Calculated properties

formula	symmetry	system	theory	remark	result	experimental value
LiCsTeBr4Cl2	C2	-	PBEsol	-	static dielectric constant 9	-
ordered Mg0.5Hg0.5O	R-3m	+1% [1-100] uniaxial strain	MACE-MPA-0 (machine-learned potential)	-	volume 14 Å³ per atom	-
stannite SnCoAg2S4	-	biaxially strained by +1.6% in the (100) plane	HISS	-	largest spin moment on one atom 2.650 μB; energy relative to the unstrained cell 1.911 meV/atom; mean in-plane stress, positive in tension 0.826 GPa	-
2H-tungsten diselenide	P63/mmc	+4.5% equibiaxial strain in (0001), other strain components zero	LDA	-	calculated band gap 0.5 eV	unstrained WSe2 (P63/mmc): band gap 1.2 eV (indirect)
MgNi2FeN	P4/mmm	-	SevenNet-l3i5 (machine-learned potential)	-	elastic constant C44 37.30 GPa; Poisson's ratio (Hill average) 0.339; longitudinal speed of sound in a polycrystal 5.843 km/s; transverse speed of sound in a polycrystal 2.886 km/s; elastic Debye temperature 431.5 K	-
aluminum nitride	P42/mnm	external pressure of 12 GPa	r2SCAN	doubtful: the pseudopotential, basis or grid may have caused an error	lowest optical phonon at the zone centre (negative if imaginary) 120.0 cm⁻¹	-
ordered BeS0.5Se0.5	I-42d	external pressure of 4 GPa	SevenNet-l3i5 (machine-learned potential)	-	volume 15 Å³ per atom	-
CrAg5	Cmmm	-	AM05	doubtful: it includes the strain energy of another functional's geometry	formation energy 0.2 eV per atom	-
Al2Ag2La	I4/mmm	biaxially strained by +0.75% in the (110) plane	PBEsol	-	lowest optical phonon at the zone centre (negative if imaginary) 57.66 cm⁻¹	-
MgPd5	Cmmm	at 1.5 GPa	r2SCAN	-	calculated band gap 0.0 eV	-
SnCd4S3Se2	Imm2	-	PBEsol	-	density 6.389 g/cm³; mean distance to the nearest neighbour 2.743 Å; lattice constant a 3.936 Å; lattice constant b 5.542 Å; lattice constant c 19.60 Å; mean distance from the Cd site to its 6 nearest neighbours 2.766 Å	-
In2LiAsS2	I-4m2	-	LAK	doubtful: it includes the strain energy of another functional's geometry	formation energy -1.0 eV per atom	-
Mg2SrBa2Sb4	C2/m	-	PBEsol	-	volume 33 Å³ per atom	-
In2PdNi	P4/mmm	on the lattice of Mg2PdNi	SCAN	-	magnetic moment 0.0 μB per atom	-
MoV2TaO6	R3	external pressure of 5 GPa	r2SCAN	doubtful	lattice constant a 5.042 Å; lattice constant c 14.63 Å; density 7.343 g/cm³; mean distance to the nearest neighbour 2.013 Å; shortest distance from O to its first shell of neighbours 1.954 Å; longest distance from O to its first shell of neighbours 2.142 Å	-
Ti2NbC2N	Amm2	-	HSE06	-	volume 11 Å³ per atom	-
InHgCsBr6	P312	-	HSE06	-	calculated band gap 3.4 eV	-
Ge2BiSbSe5	Cm	-	PET-OMat-S (machine-learned potential)	without LO-TO splitting	highest zone-center phonon 199 cm⁻¹	-
Mg2Zn3S4Se	I-4m2	-	PBEsol	-	bulk modulus 67 GPa	-
Zn2Cu6N	Fm-3m	-	r2SCAN	-	formation energy 0.1 eV per atom	-
orthorhombic chromium monoboride	-	-	r2SCAN	-	lattice constant a 2.904 Å; lattice constant b 7.794 Å; lattice constant c 2.901 Å; density 6.352 g/cm³; mean distance to the nearest neighbour 1.958 Å; shortest distance from Cr to its first shell of neighbours 2.146 Å	a = 2.978, b = 7.87, c = 2.935 Å (on the paper's own axes), density 6.2 g/cm³ (single crystal)
Cu2PtIr	P4mm	-	LDA	-	density of states within about 0.2 eV of the Fermi level 0.950 states/eV per atom; mean Fermi velocity 3.294 10⁵ m/s	-
copper thiophosphate	P-43m	-	HSE06	-	calculated smallest direct gap 1.504 eV; shear modulus (Hill average) 31.72 GPa; Young's modulus (Hill average) 83.61 GPa; elastic constant C11 104.9 GPa; elastic constant C12 62.37 GPa; elastic constant C44 41.45 GPa	-
Cd2Hg2S3Se	P3m1	-	PET-OMat-S (machine-learned potential)	-	bulk modulus 49 GPa	-